- TiSnS4 in P2/m, under 4 GPa: r²SCAN+rVV10 mean density of states in a window of roughly ±0.2 eV centred on E_F 0.116 states/eV per atom
- CoTiCu2 in Pmmm: PBEsol mean density of states in a window of roughly ±0.2 eV centred on E_F 0.610 states/eV per atom, mean magnitude of the group velocity on the Fermi surface 3.250 10⁵ m/s, DOS spin polarization near E_F -19.51 %, max. atomic spin moment m_s 0.453 Bohr magnetons, G_H 55.69 GPa, E_Hill 151.5 GPa
- iron sesquioxide in R-3c, biaxially strained by +1.6% in the (0001) plane: PBEsol (remark: doubtful: the run may have ended in a false, metastable or unconverged electronic or spin state) mean density of states in a window of roughly ±0.2 eV centred on E_F 0.814 states/eV per atom, DOS spin polarization near E_F -98.02 %, max. atomic spin moment m_s 0.934 Bohr magnetons, E_strain 3.924 meV atom⁻¹, mean in-plane stress (negative in compression) 5.175 GPa [expt.: unstrained Fe2O3 (α, R-3c): ordered moment = 4.9 μB (for Fe, 4.2 K)]
- L12 PdAu3 in Pm-3m: r2SCAN (remark: doubtful) mean density of states in a window of roughly ±0.2 eV centred on E_F 0.286 states/eV per atom
- TiTaAlC in P-3m1: AM05 mean density of states in a window of roughly ±0.2 eV centred on E_F 0.272 states/eV per atom
- Mo2Ir in Fm-3m: r2SCAN mean density of states in a window of roughly ±0.2 eV centred on E_F 0.852 states/eV per atom, mean magnitude of the group velocity on the Fermi surface 4.018 10⁵ m/s
- NiAs-type molybdenum mononitride in P63/mmc: PBEsol mean density of states in a window of roughly ±0.2 eV centred on E_F 0.464 states/eV per atom
- Pd3Au3Sn2 in R-3m: PBEsol mean density of states in a window of roughly ±0.2 eV centred on E_F 0.381 states/eV per atom
- Sr2TiBiO6 in P4/mmm: PBEsol mean density of states in a window of roughly ±0.2 eV centred on E_F 0.093 states/eV per atom
- ordered Zr0.5Ti0.5Si0.5Ge0.5 in Pmm2: r2SCAN mean density of states in a window of roughly ±0.2 eV centred on E_F 0.440 states/eV per atom, mean magnitude of the group velocity on the Fermi surface 3.934 10⁵ m/s
- Pd2MnNiO4 in C2/m, fixed Pd2CoNiO4 cell: PBEsol mean density of states in a window of roughly ±0.2 eV centred on E_F 0.538 states/eV per atom, DOS spin polarization near E_F -9.86 %, max. atomic spin moment m_s 2.661 Bohr magnetons
- ordered W0.5Mo0.5 in P21/m: PBE mean density of states in a window of roughly ±0.2 eV centred on E_F 0.540 states/eV per atom, mean magnitude of the group velocity on the Fermi surface 7.110 10⁵ m/s
- Pt2PdNiGe4 in Pm: PBE mean density of states in a window of roughly ±0.2 eV centred on E_F 0.305 states/eV per atom
- C1b MnAuSb: PBEsol (remark: not the ground state) mean density of states in a window of roughly ±0.2 eV centred on E_F 0.478 states/eV per atom, mean magnitude of the group velocity on the Fermi surface 4.591 10⁵ m/s, DOS spin polarization near E_F -38.91 %, max. atomic spin moment m_s 4.092 Bohr magnetons [expt.: ordered moment = 4.2 μB (for Mn)]
- tantalum(IV) selenide in P63/mmc: PBE+D3(BJ) mean density of states in a window of roughly ±0.2 eV centred on E_F 0.774 states/eV per atom
- tetranickel nitride in P-43m: LDA mean density of states in a window of roughly ±0.2 eV centred on E_F 0.933 states/eV per atom
- FePtMn2 in F-43m: PBEsol mean density of states in a window of roughly ±0.2 eV centred on E_F 1.203 states/eV per atom, mean magnitude of the group velocity on the Fermi surface 1.887 10⁵ m/s, DOS spin polarization near E_F 30.83 %, max. atomic spin moment m_s 2.800 Bohr magnetons
- Fe2PtNi in Cmmm: LDA mean density of states in a window of roughly ±0.2 eV centred on E_F 0.667 states/eV per atom, mean magnitude of the group velocity on the Fermi surface 4.063 10⁵ m/s, DOS spin polarization near E_F -47.29 %, max. atomic spin moment m_s 2.705 Bohr magnetons
- Li2Ag4O3 in P-3m1: PBE+D3(BJ) mean density of states in a window of roughly ±0.2 eV centred on E_F 0.476 states/eV per atom
- Li2InSn in P63/mmc, under 2 GPa: WC mean density of states in a window of roughly ±0.2 eV centred on E_F 0.514 states/eV per atom
- CoNiGeSi in Pm, [001], [010] shear strain component = +2.25%: PBE mean density of states in a window of roughly ±0.2 eV centred on E_F 0.381 states/eV per atom
- Ca2CuSbO4 in P4/mmm, at 10 GPa: LDA mean density of states in a window of roughly ±0.2 eV centred on E_F 0.186 states/eV per atom
- HgSnBi2 in R3m: PBE mean density of states in a window of roughly ±0.2 eV centred on E_F 0.263 states/eV per atom, mean magnitude of the group velocity on the Fermi surface 5.250 10⁵ m/s
- ordered In0.5Al0.5Sb in R-3m: r2SCAN mean density of states in a window of roughly ±0.2 eV centred on E_F 0.565 states/eV per atom, mean magnitude of the group velocity on the Fermi surface 7.789 10⁵ m/s
- SnSi3Ge4 in R3m, -2.25% biaxial strain in the (0001) plane, other dimensions held: GFN1-xTB (tight binding) mean density of states in a window of roughly ±0.2 eV centred on E_F 0.082 states/eV per atom, E_strain 13.75 meV atom⁻¹, mean in-plane stress (negative in compression) -4.189 GPa
- PtSSe in P63mc, at 1 GPa: LDA mean density of states in a window of roughly ±0.2 eV centred on E_F 0.589 states/eV per atom
- Sn4CSi3 in Pmm2: LDA mean density of states in a window of roughly ±0.2 eV centred on E_F 0.169 states/eV per atom
- Bi2CoNiO6 in P4mm, +2% uniaxial strain along [001]: rev-vdW-DF2 mean density of states in a window of roughly ±0.2 eV centred on E_F 0.468 states/eV per atom, DOS spin polarization near E_F -40.77 %, max. atomic spin moment m_s 0.740 Bohr magnetons, E_strain 1.056 meV atom⁻¹, σ_uniaxial (tensile > 0) 1.591 GPa
- ordered Si0.5Sn0.5 in P63/mmc: r2SCAN mean density of states in a window of roughly ±0.2 eV centred on E_F 0.500 states/eV per atom, mean magnitude of the group velocity on the Fermi surface 10.96 10⁵ m/s
- ordered W0.4Mo0.6 in C2/m: vdW-DF-cx mean density of states in a window of roughly ±0.2 eV centred on E_F 0.554 states/eV per atom
- La4InSnGe4 in P4/m: r2SCAN (remark: doubtful) mean density of states in a window of roughly ±0.2 eV centred on E_F 0.450 states/eV per atom
- VAl in P-6m2, fixed TiAl cell: PW91 mean density of states in a window of roughly ±0.2 eV centred on E_F 0.816 states/eV per atom, mean magnitude of the group velocity on the Fermi surface 3.070 10⁵ m/s